Sr2CoOsO6 (I4/m)
functional: r2SCAN meta-GGA
volume: 12.1 A^3/atom

Hf₄Fe₃Ir (P4/mmm, No. 123)
functional: r2SCAN meta-GGA
θ_D from the mean sound velocity: 295.8 K

Cu₂CrGeSe₄ (I-42m, No. 121)
functional: r2SCAN meta-GGA
near-Fermi-level density of states (DOS, window half-width ≈ 0.2 eV): 0.255 states/eV per atom
degree of spin polarisation around E_F: 99.99 %
highest spin magnetic moment among all atomic sites: 3.810 Bohr magnetons

Ta₂W₂Ir (I4/mmm, No. 139)
functional: HSE06 hybrid DFT
E_f: -0.27 eV/atom

Zn₃In₂Se₆ (R3, No. 146), under uniaxial strain of +0.75% in the [11-20] direction
functional: r2SCAN meta-GGA
calculated E_g (direct): 1.380 eV

bismuth tellurochloride (BiTeCl), 2D sheet
functional: DFT-LDA
remark: doubtful
ionization potential (IP): 6.04 eV

ordered Mg₀.₂₅Hg₀.₅Zn₀.₂₅Te (Pmm2, No. 25), under uniaxial strain of -3% in the [001] direction
functional: DFT (PBEsol)
conduction-band effective mass: 0.04 m0

Ti3C (Pnma)
functional: DFT-LDA
remark: doubtful: it includes the strain energy of another functional's geometry
E_f: -0.45 eV/atom

CdGa₇ (Fm-3m, No. 225)
functional: MACE-MPA-0 (machine-learned potential)
E_f: 0.02 eV/atom

boron nitride (BN) (R3m, No. 160)
functional: r2SCAN meta-GGA
direction-averaged hole mass m_h (harmonic mean): 0.669 m0

KTlAu₂I₄ (I222, No. 23), under biaxial strain of -3.6% in the (010) plane
functional: DFT (PBEsol)
remark: doubtful
conduction-band effective mass: 0.74 m0

cinnabar-type mercury(II) oxide, under biaxial strain of -1.5% in the (10-10) plane
functional: r2SCAN-L
conduction-band effective mass: 2.00 m0

MoTi2SnS8 (P3m1)
functional: r2SCAN+rVV10
calculated band gap E_g: 0.00 eV

Sc₆WO₁₂ (R-3, No. 148)
functional: optB88-vdW
calculated band gap E_g: 3.16 eV

ZnTiGeO₅ (C2/c, No. 15)
functional: HSE06 hybrid DFT
calculated E_g (direct): 4.588 eV

GeSi₁₃ (Cm, No. 8), +1.6% uniaxial deformation along [010], cell otherwise fixed
functional: GFN1-xTB (tight binding)
conduction-band effective mass: 0.34 m0

FePtF₆ (P-31c, No. 163), NM calculation
functional: DFT (PBEsol)
relative energy vs. the run started from ferromagnetic order: 1006 meV per Fe atom

Ta₅Fe₄Cu (P4/mmm, No. 123)
functional: PET-OMat-S (machine-learned potential)
elastic constant C44: 60.89 GPa
VRH Poisson's ratio: 0.375
polycrystalline longitudinal sound velocity: 4.411 km/s
shear sound speed (polycrystalline): 1.975 km/s
θ_D from the mean sound velocity: 272.0 K

In₂Cu₃SnSb₃ (Cm, No. 8), under uniaxial strain of +1.5% in the [010] direction
functional: r2SCAN meta-GGA
lattice constant a: 14.68 Å
lattice constant b: 4.545 Å
c: 6.495 Å
D_calc: 7.448 g/cc
mean nearest-neighbour (NN) spacing: 2.734 Å
shortest Cu nearest-neighbour distance: 2.707 Å

Ti₅Al₁₁ (P4mm, No. 99)
functional: OFR2
E_f: -0.43 eV/atom

Sc₄AuNi₂Zn (R-3m, No. 166)
functional: SevenNet-0 (machine-learned potential)
Voigt–Reuss–Hill shear modulus: 15.82 GPa
Hill Young's modulus E_H: 44.97 GPa
elastic constant C11: 114.1 GPa
elastic constant C12: 82.84 GPa
elastic constant C13: 83.61 GPa
elastic constant C33: 129.7 GPa

W (Pm-3n), -1% uniaxial strain along [110]
functional: MS1
remark: doubtful
near-Fermi-level density of states (DOS, window half-width ≈ 0.2 eV): 0.345 states/eV per atom

SrMoS3 (Pm-3m), at 6 GPa
functional: HSE03
calculated band gap E_g: 0.00 eV

Ti₂Fe₃Al (P4/mmm, No. 123), under uniaxial strain of +2% in the [001] direction
functional: PET-OMat-S (machine-learned potential)
volume: 12.7 A^3/atom

Na₂LiTiCl₆ (P-3m1, No. 164)
functional: HSE06 hybrid DFT
net magnetization: 0.10 Bohr magnetons per atom

C11H20N2Se3 (P1)
functional: optPBE-vdW
remark: doubtful: it includes the strain energy of another functional's geometry
E_f: -0.07 eV/atom

Zr4Ir7Ge6 (Im-3m)
functional: r2SCAN meta-GGA
D_calc: 12.97 g/cc
mean nearest-neighbour (NN) spacing: 2.632 Å
lattice constant a: 8.191 Å
mean distance between the Ir site and its first-shell neighbors: 2.555 Å

strontium oxide (SrO) (Pm-3m, No. 221), P = 10 GPa
functional: r2SCANh
volume: 13.8 A^3/atom
measured: SrO (Fm-3m) at ambient pressure: volume = 17.18 Å³/atom (diffraction)

Hf₅Ir₄Pd (P4/mmm, No. 123)
functional: optPBE-vdW
E_f: -0.87 eV/atom

Nb2CN (P-3m1), +0.75% biaxial strain in the (10-10) plane
functional: PET-OMat-S (machine-learned potential)
energy relative to the unstrained structure: 2.118 meV per atom
average in-plane stress (tensile positive): 4.121 GPa

Y₃NbO₇ (Pnma, No. 62)
functional: HSE06 hybrid DFT
calculated band gap E_g: 4.53 eV

CdZn₅SSe₅ (P3m1, No. 156)
functional: HSE06 hybrid DFT
volume: 23.5 A^3/atom